DFT results

Q: What does DFT (r2SCAN) give for BaTiS3 in R-3c, rhombohedral (constrained to the BaHfS3 lattice)?
A: The calculated minimum direct band gap is 0.336 eV.
In the lab, unstrained BaTiS3 (quasi-1D hexagonal, P63cm) shows a band gap of 0.35 eV (polarised infrared transmission).

Q: What does GW (G₀W₀@HSE06) give for B20 RuGe in P2_13, cubic (+1% strain applied along the [111] axis) (remark: doubtful)?
A: The calculated minimum direct band gap is 0.620 eV.
Experiment gives unstrained RuGe (B20 cubic, P213) a band gap of 0.15 eV (ceramic, electrical resistivity).

Task: estimate the HSE12 result for GaB2N3 in P3m1, trigonal.
Answer: calculated minimum direct band gap 5.591 eV

Task: estimate the revM06 result for Mg2Zn3Se5 in R3m, rhombohedral.
Answer: calculated minimum direct band gap 4.265 eV

Q: What does GW (G₀W₀@r2SCAN) give for Rb4SeTe in R-3m (-2.4% biaxial strain in the (11-20) plane)?
A: The calculated minimum direct band gap is 3.477 eV.

Task: estimate the MS2 result for LiZrRhSn in F-43m, cubic.
Answer: calculated minimum direct band gap 1.956 eV

Q: What does GLLB-SC give for InAl3P2As2 in Amm2 (+3.6% uniaxial strain along [100], other dimensions held)?
A: The calculated minimum direct band gap is 2.397 eV.

Task: estimate the DD-r2SCANH result for AgTlI2 in I4/mcm, tetragonal (pressurized to 3 GPa).
Answer: calculated minimum direct band gap 2.250 eV

Q: What does optB88-vdW give for InAlBP3 in Pmn2_1, orthorhombic?
A: The calculated minimum direct band gap is 0.612 eV.

Task: estimate the r2SCAN+SOC result for MgHg3SeTe3 in R3m, rhombohedral (remark: doubtful: the gap is so narrow that the bands may be crossed or inverted).
Answer: calculated minimum direct band gap 0.121 eV

Q: What does TASK give for TiSi2C3 in P3m1?
A: The calculated minimum direct band gap is 1.653 eV.

Task: estimate the SCAN result for LiBeP in P6_3/mmc, hexagonal.
Answer: calculated minimum direct band gap 2.421 eV

Task: estimate the M05-2X result for AlHI in Immm, orthorhombic.
Answer: calculated minimum direct band gap 3.594 eV

Task: estimate the GW (G₀W₀@r2SCAN) result for BaS in R3m.
Answer: calculated minimum direct band gap 4.051 eV
Measurements on BaS (NaCl structure, Fm-3m) find a smallest direct gap of 3.94 eV (2 K, at X).

Q: What does DD-RSH-CAM give for SeS2 in C2 (+1.5% uniaxial strain along [010])?
A: The calculated minimum direct band gap is 3.057 eV.

Q: What does DFT (r2SCAN) give for chalcopyrite MgSiAs2 in I-42d (+1.6% biaxial strain in the (100) plane)?
A: The calculated minimum direct band gap is 1.612 eV.
When unstrained MgSiAs2 (I-42d) is measured, the optical gap is 1.83 eV (at an unstated temperature).